Calculated properties

K5CaGeO4(PO4) [P21, #4] / HSE06 / calculated band gap: 5.0 eV
cubic perovskite BaSnO3 / HSE06 / calculated band gap: 2.5 eV; vs experimental value: band gap 3.1 eV (perovskite)
CdZn2(CN2)3 [F222, #22] / HSE06 / calculated band gap: 3.8 eV
SrAg2GeS4 [I-42m, #121] / HSE06 / calculated band gap: 1.4 eV; vs experimental value: band gap 1.73 eV (tetragonal Ag2BaGeS4 type, powder, diffuse reflectance)
Zr10Rh9CuSn2Bi8 [P-4, #81] / HSE06 / calculated band gap: 1.0 eV
LuSe2S [Cmcm] / r2SCAN+rVV10 / calculated band gap: 0.0 eV
RbLuF4 [Cmcm] / HSE06 / calculated band gap: 8.2 eV
Ag2CdGeTeS3 [Pmn21, #31] / r²SCAN / calculated band gap: 0.5 eV
BiIn2S4 [P4/nnc, #126] / HSE06 / calculated band gap: 2.7 eV
Cs4Cu2HgO4 [C2/m] / r2SCAN+U / calculated band gap: 1.9 eV
Cs2CaTe2 [Cmc21, #36] / r2SCAN+rVV10 / calculated band gap: 2.6 eV
CuAsS2 [Pnma, #62] / HSE06 with spin-orbit coupling / calculated band gap: 1.1 eV
Y2SiO5 [Pnma, #62] / r²SCAN / calculated band gap: 5.0 eV; vs experimental value: Y2SiO5 (C2/c): optical gap 6.69 eV (8 K)
CaAuO2 [Cmce, #64] / r²SCAN / calculated band gap: 1.7 eV
Rb3MgTiBr9 [P63] / r²SCAN / calculated band gap: 1.9 eV
ScAlCO [R-3m, #166], start: r²SCAN / GW (G0W0 from r2SCAN) / calculated band gap: 1.5 eV